Simulation summary

We ran DFT-HSE06 on a neutral O vacancy defect (site 4 of 4) in monoclinic YLuNb2O8 in P2, No. 3 (24-atom supercell) and found that its calculated maximum gap around the Fermi energy is 3.197 eV and its calculated gap between the highest occupied and lowest unoccupied levels is 1.646 eV.
When tetragonal CsKMg2Sb2 in P4mm, No. 99 is calculated with DD-RSH-CAM, the calculated energy gap is 1.86 eV.
We ran DFT-r2SCAN on a sheet of HfV2SnS8 in Pm (1 layer) and found that its N(E) within ~0.2 eV of EF is 0.310 states/eV per atom, its spin polarisation in the vicinity of the Fermi level is 90.83 % and its maximum spin magnetic moment on a single atom is 1.216 μB.
We ran DFT-HSE06 on tetragonal Y5AuTe4(001) in I4/m, No. 87 (12.1-Å-thick slab) and found that its calculated energy gap is 0.00 eV.
We ran MS1 on trigonal Cs2TaCl6 in P-3m1, No. 164 and found that its volume is 32.1 Å3/atom. Experiment gives Cs2TaCl6 (Fm-3m) a volume of 30.10 Å³/atom (200 K, diffraction).
We ran SOGGA11 on C on the N site (next to 3 Al and 1 Ga) in monoclinic GaAl3N2P2 in Cm, No. 8 (site fraction 1/8) and found that its energy of substitution is 0.99 eV.
We ran DFT-PBEsol on C on the Si site in B20 NiSi in P213, No. 198 (site fraction 1/16) and found that its N(E) within ~0.4 eV of EF is 0.334 states/eV per atom.
We ran DFT-PBEsol on monoclinic Sc3Hf2N4(001) in C2/m, No. 12 (6.7-Å-thick slab) and found that its workfunction is 3.73 eV.